Compound & Space group & Theory & Volume per atom [Å³/atom] & experimental value \\
\hline
B2 HfPt & Pm-3m & r²SCAN & 18.2 & volume = 16.85 Å³/atom (diffraction) \\
tetragonal Nb$_5$Ge$_2$B & I4/mcm, no. 140 & r²SCAN & 15.5 & - \\
cubic BaPt & Fm$\bar{3}$m, no. 225 & GGA-PBE & 33.2 & BaPt (P63/mmc): volume = 30.01 Å³/atom (293 K, diffraction) \\
orthorhombic LiTiO(PO$_4$) & - & r²SCAN & 10.7 & volume = 10.67 Å³/atom (diffraction) \\
Ca2ZnGe2O7 & P-421m & r²SCAN+rVV10 & 13.4 & volume = 13.66 Å³/atom (diffraction) \\
rhombohedral Cs$_2$S & R$\bar{3}$m, no. 166 & rev-vdW-DF2 & 42.1 & Cs2S (Pnma): volume = 39.93 Å³/atom (diffraction) \\
tetragonal Zr$_2$Al$_5$Sn & P4/mmm, no. 123 & r²SCAN & 18.3 & - \\
tetragonal ordered SrBr$_{1.6}$Cl$_{0.4}$ & P4/n, no. 85 & r²SCAN+rVV10 & 30.3 & - \\
ThAl2Si2 & P-3m1 & r²SCAN & 21.0 & - \\
orthorhombic La$_8$In$_2$N$_5$ & Cmmm, no. 65 & GGA-PBE & 23.3 & - \\
LiLaSb2 & P4/nmm & r²SCAN+rVV10 & 26.6 & - \\
monoclinic Pt$_9$Au & C2/m, no. 12 & r²SCAN+rVV10 & 15.3 & - \\
cubic Pt$_3$Ga$_7$ & Im$\bar{3}$m, no. 229 & r²SCAN & 17.0 & - \\
3C-SiC & F-43m & r²SCAN+rVV10 & 10.3 & volume = 10.35 Å³/atom (diffraction) \\
orthorhombic Tm$_2$S$_3$ & Pnma, no. 62 & r²SCAN & 20.6 & Tm2S3 (R-3c): volume = 24.11 Å³/atom (diffraction) \\
tetragonal Tm$_2$BCN & I4mm, no. 107 & r²SCAN & 13.0 & - \\